We ran r2SCAN+SOC on In2Ga3Sb5 [C2] and found that its bulk modulus is 48 GPa.
When Be [P6$_{3}$/mmc] is calculated with PET-OMat-S (machine-learned potential), the bulk modulus is 120 GPa. As measured, it has a bulk modulus of 109.9 GPa (hexagonal close-packed (alpha), 300 K, synchrotron x-ray diffraction in diamond anvil cell).
When Ge3Si11 [R3m] is calculated with SevenNet-l3i5 (machine-learned potential), the bulk modulus is 86 GPa.
We ran DFT (PBEsol) on ScGaAlN3 [P3m1] and found that its bulk modulus is 231 GPa.
We ran MACE-MPA-0 (machine-learned potential) on CHf$_{3}$N$_{2}$ [P$\bar{3}$m1] and found that its bulk modulus is 272 GPa.
We ran MACE-MPA-0 (machine-learned potential) on Ag$_{9}$CuIn$_{2}$Sn$_{4}$ [Cm] and found that its bulk modulus is 59 GPa.
When C$_{2}$NbTi [P4/mmm] is calculated with DFT (r2SCAN), the bulk modulus is 291 GPa.
When Mg4ZnS5 [C2/m] is calculated with MACE-MPA-0 (machine-learned potential), the bulk modulus is 73 GPa.
We ran EAM (force field) on TiCoAl2 [P3m1] (remark: doubtful: it relaxed to a cell whose proportions differ from the given one's by over 8%) and found that its bulk modulus is 89 GPa.
When CdLi$_{2}$Se$_{4}$Si [I$\bar{4}$] is calculated with PBE+D4, the bulk modulus is 38 GPa.
When Li$_{2}$Pt [P6/mmm] (same cell size and shape as Li$_{2}$Zn) is calculated with PET-OMat-S (machine-learned potential), the bulk modulus is 44 GPa.
We ran DFT (PBE) on O$_{3}$SbTl [R$\bar{3}$] and found that its bulk modulus is 19 GPa.
When MgZnCl4 [P2/m] is calculated with MACE-MPA-0+D3(BJ) (machine-learned potential), the bulk modulus is 20 GPa.
We ran PET-OMat-S+D3(BJ) (machine-learned potential) on MgGeAs2 [Pna21] and found that its bulk modulus is 57 GPa.
We ran MACE-MPA-0 (machine-learned potential) on ordered Hg$_{0.5}$Zn$_{0.5}$S$_{0.5}$Te$_{0.5}$ [P3m1] and found that its bulk modulus is 45 GPa.
When Mg3ZnO4 [R-3m] is calculated with DFT (PBEsol), the bulk modulus is 164 GPa.
When Ni2CoPd [P-6m2] is calculated with EAM (force field), the bulk modulus is 152 GPa.
We ran DFT (PBEsol) on CaF2-type CoSi$_{2}$ and found that its bulk modulus is 195 GPa. Experimentally, CoSi2 (Fm-3m) has a bulk modulus of 158 GPa (298 K, 660 Å film on Si(100), from fitted C11 and C12, Brillouin scattering).
When MgNaP [P4/nmm] is calculated with DFT (PBEsol), the bulk modulus is 40 GPa.
We ran DFT (PBEsol) on LaS [Fm$\bar{3}$m] (same cell size and shape as LaSe) and found that its bulk modulus is 53 GPa. In experiments on unstrained LaS (fcc, Fm-3m), the bulk modulus is 83 GPa.
We ran DFT (PBE) on Ru [Fm-3m] and found that its bulk modulus is 304 GPa. In the lab, Ru (hexagonal, P63/mmc) shows a bulk modulus of 321 GPa.
When rocksalt CHf [Fm$\bar{3}$m] is calculated with DFT (PBEsol), the bulk modulus is 255 GPa. Measurements on CHf (Fm-3m) find a bulk modulus of 241 GPa (298 K).
When WC-type MoP is calculated with DFT (PBE), the bulk modulus is 219 GPa. Measurements on MoP (P-6m2) find a bulk modulus of 213 GPa (WC-type hexagonal, powder, 300 K, high-pressure synchrotron XRD).
When BiSn [Fm$\bar{3}$m] is calculated with optB86b-vdW, the bulk modulus is 50 GPa.
When BaNa$_{2}$S$_{2}$ [P$\bar{3}$m1] is calculated with DFT (PBEsol), the bulk modulus is 37 GPa.
We ran DFT (PBEsol) on ordered ScIn$_{0.5}$Ga$_{0.5}$O$_{3}$ [P$\bar{3}$m1] and found that its bulk modulus is 168 GPa.
We ran DFT (PBEsol) on cubic Si$_{2}$Sr and found that its bulk modulus is 63 GPa. In the lab, it shows a bulk modulus of 50.3 GPa (Si2Sr type).
When In2O3 [Fdd2] is calculated with PET-OMat-S (machine-learned potential), the bulk modulus is 122 GPa. In the lab, In2O3 (Ia-3) shows a bulk modulus of 184 GPa (powder, synchrotron XRD in diamond anvil cell at room temperature).
When B1 HgTe (relaxed from the rocksalt structure) is calculated with MACE-MPA-0 (machine-learned potential), the bulk modulus is 45 GPa. Experiment gives HgTe (F-43m) a bulk modulus of 47.59 GPa.
When AlO$_{6}$Pb$_{2}$Ta [Fm$\bar{3}$m] is calculated with SevenNet-0 (machine-learned potential), the bulk modulus is 175 GPa.
When K$_{2}$LiSb [Cmcm] is calculated with DFT (PBE), the bulk modulus is 15 GPa.
When fcc Al is calculated with DFT (PBEsol), the bulk modulus is 83 GPa. In experiments on it, the bulk modulus is 70 GPa.